Measurements on ScAlCO (R-3m) find a volume of 11.55 Å³/atom (293 K, diffraction). ScAlCO (P63mc) was studied in MS0, where its volume equals 11.7 Å³ per atom.

Within hybrid DFT (HSE06), monoclinic Br5 Cl1 Pb2 Sr1 (Cm, #8) is found to have a calculated smallest direct gap of 4.354 eV.

tetragonal Ge3 Si5 (I$\bar{4}$2m, #121) was studied in HSE12, where its calculated smallest direct gap equals 1.379 eV.

Within optB86b-vdW, trigonal Pt2 S3 Se3 Ta1 (P3m1, #156) ([1$\bar{1}$00] axis strained uniaxially by -0.8%) is found to have a density of states within about 0.2 eV of the Fermi level of 0.253 states/eV per atom.

rhombohedral Al1 N4 Sc3 (R$\bar{3}$m, #166) ((0001) in-plane biaxial strain of +2%, no out-of-plane cell relaxation) was studied in PET-OMat-S (machine-learned potential), where its energy relative to the unstrained cell equals 13.31 meV/atom and its mean in-plane stress, positive in tension equals 9.556 GPa.

Within DFT (r2SCAN), tetragonal Co2 Ge1 P1 Sr1 (I4mm, #107) is found to have a density of states within about 0.2 eV of the Fermi level of 0.462 states/eV per atom, a Drude plasma energy (mean over directions) of 3.431 eV, a Drude plasma energy (in the basal plane) of 3.779 eV, a Drude plasma energy (along c) of 2.599 eV, a resistivity times mean free path, ρλ (mean over directions) of 18.44 10⁻¹⁶ Ω m² and a resistivity times mean free path, ρλ (in the basal plane) of 15.68 10⁻¹⁶ Ω m².

As measured, unstrained GeO2 (rutile, P42/mnm) has a highest zone-centre phonon of 870 cm⁻¹ (single crystal, B2g, Raman). rutile GeO$_2$ (P4$_2$/mnm, #136) ([110] axis strained uniaxially by +2%) was studied in DFT (r2SCAN) (remark: without LO-TO splitting), where its highest zone-center phonon equals 837 cm⁻¹.

tetragonal Co1 Ir1 Rh2 (I$\bar{4}$m2, #119) was studied in DFT-PBEsol, where its formation energy equals 0.03 eV per atom.